Task: estimate the DFT-r2SCAN result for Mo2RuCuAl8 (Pmm2) (+1% biaxial strain in the (001) plane).
Answer: V/N 18 Å3/atom

Q: What does AM05 give for boron subphosphide (B<sub>6</sub>P) (R-3m, rhombohedral) (at 3 GPa)?
A: The V/N is 9 Å3/atom.

In experiments on MnB4 (C2/m), the volume is 7.33 Å³/atom (diffraction).
Q: What does DFT-PBE give for manganese tetraboride (MnB<sub>4</sub>) (Pnnm, orthorhombic) (FM spin arrangement)?
A: The V/N is 7 Å3/atom.

Task: estimate the PET-OMat-S (machine-learned potential) result for TaGeSi (Fdd2).
Answer: V/N 16 Å3/atom

Task: estimate the GFN1-xTB (tight binding) result for SnSi2 (C2/m).
Answer: V/N 25 Å3/atom

Q: What does DFT-r2SCAN give for Lu2Pd2Sn (P4/mbm)?
A: The V/N is 21 Å3/atom.

Experiment gives AgBr (Fm-3m) at ambient pressure a volume of 24.07 Å³/atom (diffraction).
Q: What does PBEsol+D3 give for rock-salt AgBr (Fm-3m) (at 1 GPa)?
A: The V/N is 22 Å3/atom.

Q: What does PET-OMAD-S (machine-learned potential) give for AsAlNSb (P3m1)?
A: The V/N is 20 Å3/atom.

Experiment gives unstrained Cr3B4 (Immm) a volume of 8.20 Å³/atom (diffraction).
Q: What does PET-MAD-S 1.6 (machine-learned potential) give for Cr<sub>3</sub>B<sub>4</sub> (Immm, orthorhombic) (+1.5% biaxial strain parallel to (100))?
A: The V/N is 8 Å3/atom.

Q: What does DFT-PBEsol give for BaTi3O6 (P4/mmm)?
A: The V/N is 12 Å3/atom.

Q: What does GFN1-xTB (tight binding) give for Ti3V2N5 (R-3m) (+2% uniaxial strain along [0001])?
A: The V/N is 8 Å3/atom.

Task: estimate the MACE-MPA-0 (machine-learned potential) result for ordered Cd<sub>0.5</sub>Hg<sub>0.5</sub>S (P-4m2, tetragonal).
Answer: V/N 27 Å3/atom

Q: What does DFT-PBEsol give for Ag<sub>10</sub>Cu<sub>2</sub>Sn<sub>3</sub>Sb (Pm, monoclinic) ([010] axis strained uniaxially by -1.6%)?
A: The V/N is 18 Å3/atom.

Task: estimate the PET-OMAD-S (machine-learned potential) result for Mo<sub>4</sub>AlC<sub>3</sub> (P6<sub>3</sub>/mmc, hexagonal) ([11-20] axis strained uniaxially by +1.5%).
Answer: V/N 12 Å3/atom

Q: What does AM05 give for Co3NiSi4 (R3) (-1.2% uniaxial strain along [0001])?
A: The V/N is 11 Å3/atom.

Q: What does DFT (LDA) give for GeSiN<sub>2</sub>O (Cc, monoclinic)?
A: The V/N is 13 Å3/atom.